Calculated properties

With r²SCAN+D3(BJ), we obtain for Sn at the In position (next to 6 Ag and 2 In) in Sr3Ag8In3 (No. 12) (on 1 of 6 sublattice sites) (remark: doubtful: it includes the strain energy of another functional's geometry) a substitution energy E_sub of 0.06 eV.
Calculations on Rb2NaAs (No. 194) with DFT-PBEsol yield a polycrystalline shear modulus in the Voigt-Reuss-Hill approximation of 8.96 GPa, a Hill-averaged Young's modulus of 22.33 GPa, an elastic stiffness c11 of 29.91 GPa, an elastic stiffness c12 of 10.80 GPa, an elastic stiffness c13 of 8.60 GPa and an elastic stiffness c33 of 19.73 GPa.
With DFT-r2SCAN, we obtain for HfZrN2 (No. 150) a volume per atom of 12.9 Å³/atom.
With r²SCAN+rVV10, we obtain for Pb at the Al position (4-fold site) in dicalcium aluminate (Ca2Al2O5) (No. 69) (on 1 of 8 sublattice sites) a total spin moment per cell of 1 μB and a maximum local spin moment of 0.228 μB.
Calculations on LaY5As6 (C2/m) with MS-PBEl (remark: doubtful: it includes the strain energy of another functional's geometry) yield a formation energy from the elements of -1.63 eV per atom.
Calculations on the (010) surface of Zn2SnAs3 (Cc) (12.2 Å film) with DFT-HSE06 yield a calculated bandgap energy of 0.00 eV.
With vdW-DF-cx, we obtain for a neutral missing Si atom (next to 8 Mo and 2 Si) in TaVMo8Si6 (No. 5) (32 atoms per supercell, pure elements as reference) (remark: doubtful: it includes the strain energy of another functional's geometry) a formation energy of 2.46 eV.
With HISS, we obtain for scheelite-type lutetium orthovanadate(101) (d_slab = 4.5 Å) an ionization potential (IP) of 8.75 eV.
With SG4, we obtain for Ba2NiSbO6 (No. 139) (remark: doubtful: the average over energy may be far from the value at the Fermi level itself, and can even change the other way) a density of states within about 0.4 eV of the Fermi energy of 0.425 states/eV per atom.
Calculations on CaMg2AsSb(11-20) (No. 156) (d_slab = 11.2 Å) with DFT-PBEsol yield an E_vac − E_CBM of 3.45 eV.
With DFT-r2SCAN, we obtain for a neutral Au-on-La antisite in La2Pd3AuSb4 (P-4m2) (30-atom cell) an average outward displacement of the defect's nearest neighbors of 0.019 angstrom and a maximum displacement of a host atom from its unrelaxed position of 0.186 angstrom.
Experimentally, bulk CdF2 (Fm-3m) has a smallest direct gap of 8.4 eV. Calculations on a (110) slab of cadmium fluoride (CdF2) (No. 136) (d_slab = 18.1 Å) with DFT-HSE06 yield a calculated min. direct gap of 4.413 eV.
With HISS, we obtain for an atomically thin sheet of In2Sb2Se3Te3 (No. 1) (number of layers: 2) (remark: doubtful) an electron work function of 5.71 eV.
Calculations on AcSCl(110) (No. 216) (d_slab = 12.3 Å) with r²SCAN+rVV10 yield a surface energy γ of 0.63 J/m^2.
Calculations on Ag3Co3Al2 (No. 6) with DFT-PBEsol yield a volume per atom of 13.7 Å³/atom.
With HSE12s, we obtain for C at the O position (site 2 of 2) in NaBaTa2O6 (No. 12) (on 1 of 18 sublattice sites) a density of states within about 0.4 eV of the Fermi energy of 0.114 states/eV per atom.